{"formula": "MgGeO3", "sg": "C2/m", "xc": "rigid-ion Morse (force field)", "shear modulus (Hill average) [GPa]": 66.73, "Young's modulus (Hill average) [GPa]": 169.7, "Poisson's ratio (Hill average)": 0.272, "longitudinal speed of sound in a polycrystal [km/s]": 6.997, "transverse speed of sound in a polycrystal [km/s]": 3.919, "elastic Debye temperature [K]": 582.6, "observed": "MgGeO3 (ilmenite structure, R-3): longitudinal speed of sound 7.97 km/s (polycrystal), transverse speed of sound 4.21 km/s (polycrystal)"}
{"formula": "Na6MnCl8", "sg": "Fm-3m", "xc": "PBEsol", "shear modulus (Hill average) [GPa]": 13.10, "Young's modulus (Hill average) [GPa]": 32.88, "elastic constant C11 [GPa]": 45.03, "elastic constant C12 [GPa]": 11.05, "elastic constant C44 [GPa]": 10.99, "largest spin moment on one atom [μB]": 4.337}
{"formula": "HfTa2C3", "sg": "P-3m1", "xc": "SevenNet-0 (machine-learned potential)", "shear modulus (Hill average) [GPa]": 131.2, "Young's modulus (Hill average) [GPa]": 342.5, "elastic constant C11 [GPa]": 451.5, "elastic constant C12 [GPa]": 190.5, "elastic constant C13 [GPa]": 231.7, "elastic constant C33 [GPa]": 427.1}
{"formula": "Ni2PAs", "sg": "P-6m2", "xc": "PET-OMat-S (machine-learned potential)", "shear modulus (Hill average) [GPa]": 48.28, "Young's modulus (Hill average) [GPa]": 130.8, "elastic constant C11 [GPa]": 209.3, "elastic constant C12 [GPa]": 134.6, "elastic constant C13 [GPa]": 108.0, "elastic constant C33 [GPa]": 231.7}
{"formula": "cesium chloride (CsCl)", "sg": "Pm-3m", "xc": "PET-MAD-S 1.6 (machine-learned potential)", "shear modulus (Hill average) [GPa]": 23.62, "Young's modulus (Hill average) [GPa]": 54.45, "elastic constant C11 [GPa]": 57.74, "elastic constant C12 [GPa]": 10.32, "elastic constant C44 [GPa]": 23.56, "Poisson's ratio (Hill average)": 0.153, "observed": "shear modulus 10 GPa (cubic, polycrystal, 293 K), Young's modulus 25 GPa, C11 36.44 GPa (single crystal, 298 K), C12 8.82 GPa (CsCl type, single crystal, 298 K, adiabatic), C44 8 GPa (single crystal, 293 K, ultrasonic), Poisson's ratio 0.266 (298 K, adiabatic, Hill average of single-crystal elastic constants, ultrasonic)"}
{"formula": "chalcopyrite silver gallium telluride", "xc": "r2SCAN", "shear modulus (Hill average) [GPa]": 17.86, "Young's modulus (Hill average) [GPa]": 47.47, "elastic constant C11 [GPa]": 62.66, "elastic constant C12 [GPa]": 37.87, "elastic constant C13 [GPa]": 39.12, "elastic constant C33 [GPa]": 58.67}
{"formula": "ZnCdGa4O8", "sg": "F-43m", "xc": "MACE-MPA-0 (machine-learned potential)", "shear modulus (Hill average) [GPa]": 60.18, "Young's modulus (Hill average) [GPa]": 160.2, "highest zone-centre vibration of the computed cell [cm⁻¹]": 700.5, "energy of mixing from CdGa2O4 and ZnGa2O4 in the Fd-3m structure [meV/atom]": 9.636, "Poisson's ratio (Hill average)": 0.331, "longitudinal speed of sound in a polycrystal [km/s]": 6.245}
{"formula": "ZnCdSc4O8", "sg": "R3m", "xc": "MACE-MPA-0 (machine-learned potential)", "shear modulus (Hill average) [GPa]": 49.79, "Young's modulus (Hill average) [GPa]": 130.5, "elastic constant C11 [GPa]": 242.8, "elastic constant C12 [GPa]": 100.7, "elastic constant C13 [GPa]": 59.05, "elastic constant C33 [GPa]": 151.2}
{"formula": "Zr2Br3Cl5", "sg": "P1", "xc": "PET-MAD-S 1.6+D3(BJ) (machine-learned potential)", "shear modulus (Hill average) [GPa]": 6.90, "Young's modulus (Hill average) [GPa]": 17.37, "highest zone-centre vibration of the computed cell [cm⁻¹]": 387.6, "energy of mixing from ZrCl4 and ZrBr4 in the P2/c structure [meV/atom]": -0.815, "Poisson's ratio (Hill average)": 0.258}
{"formula": "Cs2BiSbO4", "sg": "C2", "xc": "LDA", "remark": "doubtful: it relaxed to a cell whose proportions differ from the given one's by over 8%", "shear modulus (Hill average) [GPa]": 13.66, "Young's modulus (Hill average) [GPa]": 35.71}
{"formula": "Na2Li4InSb", "sg": "R-3m", "xc": "MACE-MPA-0 (machine-learned potential)", "shear modulus (Hill average) [GPa]": 17.75, "Young's modulus (Hill average) [GPa]": 43.37, "elastic constant C11 [GPa]": 51.58, "elastic constant C12 [GPa]": 14.90, "elastic constant C13 [GPa]": 11.89, "elastic constant C33 [GPa]": 53.15}
{"formula": "TlInP2", "sg": "R3m", "xc": "SevenNet-l3i5 (machine-learned potential)", "shear modulus (Hill average) [GPa]": 28.94, "Young's modulus (Hill average) [GPa]": 71.35, "elastic constant C11 [GPa]": 88.64, "elastic constant C12 [GPa]": 26.87, "elastic constant C13 [GPa]": 20.25, "elastic constant C33 [GPa]": 88.73}
{"formula": "B1 zinc(II) oxide", "xc": "PBE", "shear modulus (Hill average) [GPa]": 61.56, "Young's modulus (Hill average) [GPa]": 164.3, "elastic constant C11 [GPa]": 219.6, "elastic constant C12 [GPa]": 138.5, "elastic constant C44 [GPa]": 81.42, "Poisson's ratio (Hill average)": 0.335, "observed": "ZnO (P63mc): shear modulus 47 GPa, Young's modulus 123 GPa (298 K, isotropic average from single-crystal elastic constants); ZnO (hexagonal, P63mc): Poisson's ratio 0.358 (polycrystal, 293 K)"}
{"formula": "Pb2TeS", "sg": "P4/mmm", "xc": "PET-OMat-S (machine-learned potential)", "shear modulus (Hill average) [GPa]": 22.66, "Young's modulus (Hill average) [GPa]": 58.53, "energy of mixing from PbS and PbTe in the Fm-3m structure [meV/atom]": 76.91, "Poisson's ratio (Hill average)": 0.291, "longitudinal speed of sound in a polycrystal [km/s]": 3.192, "transverse speed of sound in a polycrystal [km/s]": 1.732}
{"formula": "GeSi5", "sg": "C2/m", "xc": "r2SCAN", "shear modulus (Hill average) [GPa]": 66.77, "Young's modulus (Hill average) [GPa]": 161.6, "Poisson's ratio (Hill average)": 0.210, "Vickers hardness (empirical estimate) [GPa]": 10.08, "longitudinal speed of sound in a polycrystal [km/s]": 7.964, "transverse speed of sound in a polycrystal [km/s]": 4.824}
{"formula": "Ta4Nb2AsPC4", "sg": "Cm", "xc": "PET-OMAD-S (machine-learned potential)", "shear modulus (Hill average) [GPa]": 72.30, "Young's modulus (Hill average) [GPa]": 194.8, "highest zone-centre vibration of the computed cell [cm⁻¹]": 718.4, "energy of mixing from Ta2NbPC2 and Ta2NbAsC2 in the Pm structure [meV/atom]": 4.863, "Poisson's ratio (Hill average)": 0.347, "longitudinal speed of sound in a polycrystal [km/s]": 5.411}
{"formula": "altaite (lead(II) telluride)", "xc": "PET-OMAD-S (machine-learned potential)", "shear modulus (Hill average) [GPa]": 19.82, "Young's modulus (Hill average) [GPa]": 50.95, "elastic constant C11 [GPa]": 114.9, "elastic constant C12 [GPa]": 1.93, "elastic constant C44 [GPa]": 8.03, "Poisson's ratio (Hill average)": 0.285, "observed": "shear modulus 23.1 GPa, Young's modulus 56.9 GPa, C11 108 GPa (NaCl structure, single crystal, 298 K, ultrasonic), C12 7.7 GPa (single crystal, 298 K, adiabatic), C44 13 GPa (altaite, 298 K), Poisson's ratio 0.26"}
{"formula": "Cd4Se3S", "sg": "P-43m", "xc": "Stillinger-Weber (force field)", "shear modulus (Hill average) [GPa]": 33.47, "Young's modulus (Hill average) [GPa]": 83.56, "energy of mixing from CdSe and CdS in the F-43m structure [meV/atom]": 3.546, "Poisson's ratio (Hill average)": 0.248, "longitudinal speed of sound in a polycrystal [km/s]": 4.249, "transverse speed of sound in a polycrystal [km/s]": 2.459}
{"formula": "Ta3HfMn2Sb2", "sg": "Pm", "xc": "SevenNet-l3i5 (machine-learned potential)", "shear modulus (Hill average) [GPa]": 36.16, "Young's modulus (Hill average) [GPa]": 100.8, "highest zone-centre vibration of the computed cell [cm⁻¹]": 200.6, "energy of mixing from Ta3Mn3Sb2 and Ta3Hf3Sb2 in the Pmm2 structure [meV/atom]": -20.38}
{"formula": "magnesium tantalate (MgTa2O6)", "sg": "Amm2", "xc": "r2SCAN", "shear modulus (Hill average) [GPa]": 18.16, "Young's modulus (Hill average) [GPa]": 49.69, "highest zone-centre vibration of the computed cell [cm⁻¹]": 974.8, "Poisson's ratio (Hill average)": 0.368, "longitudinal speed of sound in a polycrystal [km/s]": 4.079, "transverse speed of sound in a polycrystal [km/s]": 1.864}
{"formula": "NbMoAlC", "sg": "P-6m2", "xc": "PET-OMAD-S (machine-learned potential)", "shear modulus (Hill average) [GPa]": 107.4, "Young's modulus (Hill average) [GPa]": 267.1, "elastic constant C11 [GPa]": 292.1, "elastic constant C12 [GPa]": 91.65, "elastic constant C13 [GPa]": 124.2, "elastic constant C33 [GPa]": 296.3}
{"formula": "Al5In3P6As2", "sg": "C2", "xc": "PET-MAD-S 1.6+D3(BJ) (machine-learned potential)", "shear modulus (Hill average) [GPa]": 37.74, "Young's modulus (Hill average) [GPa]": 96.39, "highest zone-centre vibration of the computed cell [cm⁻¹]": 442.5, "energy of mixing from In4P3As and Al4P3As in the I212121 structure [meV/atom]": 15.35}
{"formula": "La2BiAlO6", "sg": "R-3", "xc": "MACE-MPA-0 (machine-learned potential)", "shear modulus (Hill average) [GPa]": 36.62, "Young's modulus (Hill average) [GPa]": 100.3, "elastic constant C11 [GPa]": 233.7, "elastic constant C12 [GPa]": 116.6, "elastic constant C13 [GPa]": 69.80, "elastic constant C33 [GPa]": 194.2}
{"formula": "CdZn3O4", "sg": "Amm2", "xc": "PBEsol", "shear modulus (Hill average) [GPa]": 26.98, "Young's modulus (Hill average) [GPa]": 75.29}
{"formula": "YLuGe2O7", "sg": "C2", "xc": "SevenNet-l3i5 (machine-learned potential)", "shear modulus (Hill average) [GPa]": 46.88, "Young's modulus (Hill average) [GPa]": 125.1, "Poisson's ratio (Hill average)": 0.334, "longitudinal speed of sound in a polycrystal [km/s]": 5.804, "transverse speed of sound in a polycrystal [km/s]": 2.899, "elastic Debye temperature [K]": 400.8}
{"formula": "cubic strontium stannate", "sg": "Pm-3m", "xc": "LDA", "shear modulus (Hill average) [GPa]": 99.30, "Young's modulus (Hill average) [GPa]": 250.3, "elastic constant C11 [GPa]": 338.6, "elastic constant C12 [GPa]": 91.49, "elastic constant C44 [GPa]": 85.77, "Poisson's ratio (Hill average)": 0.260}
{"formula": "Cd3Hg2ZnTe6", "sg": "P3m1", "xc": "PBE", "shear modulus (Hill average) [GPa]": 11.53, "Young's modulus (Hill average) [GPa]": 31.07, "elastic constant C11 [GPa]": 51.09, "elastic constant C12 [GPa]": 28.97, "elastic constant C13 [GPa]": 20.47}
{"formula": "CdMgHg2STe3", "sg": "Pm", "xc": "PBE", "shear modulus (Hill average) [GPa]": 13.10, "Young's modulus (Hill average) [GPa]": 35.13, "highest zone-centre vibration of the computed cell [cm⁻¹]": 316.3, "energy of mixing from CdHg3STe3 and CdMg3STe3 in the Pmm2 structure [meV/atom]": 13.54, "Poisson's ratio (Hill average)": 0.340, "longitudinal speed of sound in a polycrystal [km/s]": 3.019}
{"formula": "In2AsP", "sg": "P-4m2", "xc": "MACE-MPA-0 (machine-learned potential)", "shear modulus (Hill average) [GPa]": 24.39, "Young's modulus (Hill average) [GPa]": 64.56, "energy of mixing from InAs and InP in the F-43m structure [meV/atom]": 0.136, "Poisson's ratio (Hill average)": 0.323, "longitudinal speed of sound in a polycrystal [km/s]": 4.341, "transverse speed of sound in a polycrystal [km/s]": 2.218}
{"formula": "NiCu4", "sg": "C2/m", "xc": "EAM (force field)", "shear modulus (Hill average) [GPa]": 55.13, "Young's modulus (Hill average) [GPa]": 147.0, "Poisson's ratio (Hill average)": 0.334, "longitudinal speed of sound in a polycrystal [km/s]": 4.991, "transverse speed of sound in a polycrystal [km/s]": 2.494, "elastic Debye temperature [K]": 366.7}
{"formula": "TiSi2TaC4", "sg": "P3m1", "xc": "PET-OMat-S (machine-learned potential)", "shear modulus (Hill average) [GPa]": 74.08, "Young's modulus (Hill average) [GPa]": 195.9, "elastic constant C11 [GPa]": 324.4, "elastic constant C12 [GPa]": 105.0, "elastic constant C13 [GPa]": 110.0, "elastic constant C33 [GPa]": 360.2}
{"formula": "YScGa4N6", "sg": "Cm", "xc": "PBEsol", "shear modulus (Hill average) [GPa]": 63.49, "Young's modulus (Hill average) [GPa]": 168.8, "Poisson's ratio (Hill average)": 0.329}